{"formula": "TiO2", "sg": "P3121", "case": "-2% biaxial strain in the (0001) plane", "xc": "DFT-PBEsol", "volume [Å^3/atom]": 18.6, "observed": "unstrained TiO2 (P42/mnm): volume = 10.40 Å³/atom (diffraction)"}
{"formula": "monoclinic Co4SiGe3", "sg": "Cm", "xc": "DFT-PBEsol", "volume [Å^3/atom]": 12.5}
{"formula": "alpha-quartz SiO2", "case": "+2% (0001) biaxial strain", "xc": "non-SCC DFTB (tight binding)", "volume [Å^3/atom]": 12.8, "observed": "unstrained SiO2 (P3121): volume = 12.58 Å³/atom (diffraction)"}
{"formula": "tetragonal Pb2HfSnO6", "sg": "P4/mmm", "xc": "SevenNet-l3i5 (machine-learned potential)", "volume [Å^3/atom]": 14.2}
{"formula": "tetragonal Tl2ClI", "sg": "P4/mmm", "xc": "MACE-MPA-0 (machine-learned potential)", "volume [Å^3/atom]": 41.1}
{"formula": "orthorhombic SiGe", "sg": "Pmma", "xc": "PET-OMAD-S (machine-learned potential)", "volume [Å^3/atom]": 21.2}
{"formula": "tetragonal SrRuO3", "sg": "I4/mcm", "case": "-2% (001) biaxial strain", "xc": "DFT-r2SCAN", "volume [Å^3/atom]": 11.9, "observed": "unstrained SrRuO3 (Pnma): volume = 12.08 Å³/atom (diffraction)"}
{"formula": "hexagonal Ti4AlN3", "sg": "P63/mmc", "case": "+2% (0001) biaxial strain", "xc": "PET-OMAD-S+D3(BJ) (machine-learned potential)", "volume [Å^3/atom]": 11.0, "observed": "unstrained Ti4AlN3 (P63/mmc): volume = 11.33 Å³/atom (diffraction)"}
{"formula": "KInTe2", "sg": "I4/mcm", "xc": "DFT-PBEsol", "volume [Å^3/atom]": 33.3, "observed": "volume = 33.53 Å³/atom (diffraction)"}
{"formula": "orthorhombic CdZn3", "sg": "Pmm2", "case": "uniaxial strain ∥ [010]: -1.6%", "xc": "MACE-MPA-0 (machine-learned potential)", "volume [Å^3/atom]": 17.1}
{"formula": "monoclinic InAl2Sb3", "sg": "Cm", "case": "ordered, space group Cm, 44% unlike pairs", "xc": "MACE-MPA-0 (machine-learned potential)", "volume [Å^3/atom]": 31.8}
{"formula": "cubic Laves phase SrPd2", "sg": "Fd-3m", "xc": "PET-OMat-S (machine-learned potential)", "volume [Å^3/atom]": 20.8, "observed": "volume = 19.97 Å³/atom (diffraction)"}